Calculated properties

Q: What does PET-OMAD-S+D3(BJ) (machine-learned potential) give for Cu2ZnSnS3Se [P1] (+1% uniaxial strain along [010]) (remark: without LO-TO splitting)?
A: The top zone-centre optical mode is 341 1/cm.

Task: estimate the HSEsol result for CdHgMg5S7 [#160].
Answer: computed direct gap Eg,dir 2.195 eV

Q: What does TM give for Ga5N2P2As [R3m] (remark: doubtful: it includes the strain energy of another functional's geometry)?
A: The formation energy per atom is -0.16 eV per atom.

Task: estimate the HSE06 result for TaV2N3 [#123].
Answer: lowest q = 0 optical phonon frequency ν_opt (minus sign if imaginary) -240.8 1/cm

Q: What does r²SCAN give for cuprite (red copper oxide) (+2% isotropic strain within the (110) plane)?
A: The mean atomic volume is 12.8 Å3/atom.
Experiment gives unstrained Cu2O (Pn-3m) a volume of 12.96 Å³/atom (diffraction).

Q: What does PET-OMAD-S+D3(BJ) (machine-learned potential) give for NaTlCdS2 [#12]?
A: The formation energy per atom is -0.72 eV per atom.

Q: What does MS0 give for TiFe2Cr [#123] (remark: doubtful)?
A: The formation energy per atom is -0.03 eV per atom.

Q: What does r²SCAN give for PdAuAgSn2 [#156] (keeping the PdAuCuSn2 lattice)?
A: The out-of-plane (c-axis) ρλ product is 21.77 10⁻¹⁶ Ω m².

Task: estimate the vdW-DF-C09 result for VNbWC3 [I4mm] (+1.5% uniaxial strain along [100]).
Answer: N(E) within ~0.2 eV of EF 0.474 states/eV per atom

Task: estimate the PBEsol result for MgZn3Te4 [P-43m].
Answer: maximum zone-centre phonon frequency ω_max of the modelled cell 266.2 1/cm and energy of mixing ΔE_mix (reference states: ZnTe and MgTe, both in space group F-43m) 16.00 meV per atom

Q: What does r²SCAN give for Au4AgSn3 [#25] (uniaxial strain ∥ [001]: +2%) (remark: without LO-TO splitting)?
A: The top zone-centre optical mode is 169 1/cm.

Task: estimate the r2SCAN+D3(BJ)-ATM result for SrCuGe [#194].
Answer: mean atomic volume 23.1 Å3/atom

Q: What does PBEsol give for Lu2RuP [#38]?
A: The N(E) within ~0.2 eV of EF is 0.500 states/eV per atom, the average Fermi velocity is 3.591 10⁵ m/s, the modulus of rigidity (Hill average) is 51.51 GPa, the polycrystalline Young's modulus (Hill) is 134.4 GPa, the polarization-averaged intraband plasma energy is 3.186 eV and the ρ0λ averaged over transport directions is 21.26 10⁻¹⁶ Ω m².

Task: estimate the M06 result for Rb2Mg2PSb [P4mm].
Answer: computed bandgap energy 2.34 eV

Task: estimate the HSE06+D3 result for BaSeSO6 [#146] (+1.6% isotropic strain within the (0001) plane).
Answer: computed direct gap Eg,dir 5.529 eV, E(ε) − E(0) 1.297 meV per atom and mean biaxial stress (tension positive) 0.927 GPa

Q: What does r2SCAN+D3(BJ)-ATM give for Cs2SnBrI3 [#71]?
A: The formation energy per atom is -1.54 eV per atom.

Q: What does r²SCAN give for LaRh2B2N [#139]?
A: The mean atomic volume is 12.6 Å3/atom.

Q: What does PBEsol give for TlTaF6 [#148] (remark: without LO-TO splitting)?
A: The top zone-centre optical mode is 678 1/cm.

Task: estimate the PBEsol result for Mg2Sc2Cu [#139].
Answer: lowest q = 0 optical phonon frequency ν_opt (minus sign if imaginary) 121.4 1/cm

Q: What does LDA give for BeZn2S3 [Imm2] (at 6 GPa)?
A: The mean atomic volume is 15.9 Å3/atom.

Task: estimate the PBEsol result for Ba2Al3GaO8 [P1].
Answer: εs 12.3

Q: What does PBEsol give for Ti2Zr4N3 [Cm]?
A: The mean atomic volume is 14.3 Å3/atom.

Q: What does rVV10 give for Zr3S3Se2Te [Cm] (-1.5% biaxial strain in the (001) plane)?
A: The N(E) within ~0.2 eV of EF is 0.172 states/eV per atom, the E(ε) − E(0) is 4.303 meV per atom and the mean biaxial stress (tension positive) is -1.718 GPa.

Task: estimate the HSE06 result for double perovskite Ba2ScNbO6.
Answer: formation energy per atom -3.30 eV per atom

Q: What does r2SCANh give for Li2InGaSe4 [#121]?
A: The mean atomic volume is 24.4 Å3/atom.

Task: estimate the PBEsol result for lithium iron dioxide [#13].
Answer: ⟨d⟩ from the Fe site to its 4 NNs 1.947 angstrom

Task: estimate the PBEsol result for GaAl2BN4 [R3m].
Answer: transverse sound velocity vt of the polycrystalline aggregate 4.740 km s⁻¹ and θD^el 743.5 K

Task: estimate the HSE06 result for Ag7Sn [#225] (+1.5% biaxial (111) strain at constant perpendicular cell length).
Answer: computed bandgap energy 0.00 eV

Q: What does r²SCAN give for Ca2C3 [#12]?
A: The reciprocal of the direction-averaged inverse hole effective mass is 0.892 m_0.

Q: What does M11 give for SrCaTe2 [#123]?
A: The computed bandgap energy is 6.70 eV.

Task: estimate the PBEsol result for In3Al3P5Bi [P3m1].
Answer: lowest q = 0 optical phonon frequency ν_opt (minus sign if imaginary) 12.13 1/cm

Task: estimate the r²SCAN result for Y2Sc2CSb2 [#139].
Answer: formation energy per atom -1.13 eV per atom